DFT results

Formula  Symmetry  Functional  Remark  Result  experiment
Be₃CdHg₃S₇  R3m  PET-OMAD-S (machine-learned potential)  -  lowest q = 0 optical phonon frequency ν_opt (minus sign if imaginary) 13.13 cm^-1  -
TiVCr  Imma  DFT-r2SCAN  -  mean atomic volume 14.0 A^3/atom  -
OsAsSe  P2₁/c  DFT-PBEsol  -  m_e* 1.44 m_e  -
SnWO₅  C2  optPBE-vdW  -  reciprocal of the direction-averaged inverse hole effective mass 3.162 m_e  -
BaBiF₆  R3̄m  SevenNet-l3i5 (machine-learned potential)  -  mean atomic volume 16.9 A^3/atom  -
MgCdSeTe  R3m  DFT-PBEsol  without LO-TO splitting  top zone-centre optical mode 246 cm^-1  -
In₃PAs₂  Cm  HISS  doubtful: the k-mesh, or the interpolation on it, may be too coarse  calculated E_g 0.96 eV  In3PAs2 (alloy, F-43m): band gap = 0.7 eV (0 K, transmission edge and photoluminescence)
ZrSe₂O₆  P3̄m1  GW (G0W0 from r2SCAN)  -  calculated E_g 6.10 eV  -